Calculated properties

Pb2HfTiO6 (lead hafnium titanium oxide) (space group P4/mmm, no. 123); r2SCAN+rVV10; energy of formation -2.76 eV/atom
β-Si3N4, (10-10) biaxial strain, ε = -2.4%; MACE-MPA-0 (machine-learned potential); volume 10.3 Å³/atom; vs measured: unstrained Si3N4 (P63/m): volume = 10.39 Å³/atom (200 K, diffraction)
In3Ga4AlSe8 (space group P3m1), -1% uniaxial strain along [1-100]; MACE-MPA-0+D3(BJ) (machine-learned potential); energy relative to the unstrained cell 0.565 meV/atom; uniaxial stress, positive in tension -0.680 GPa
intermetallic MnFePt2 (space group Pmmm, no. 47); PET-OMat-S (machine-learned potential); volume 14.4 Å³/atom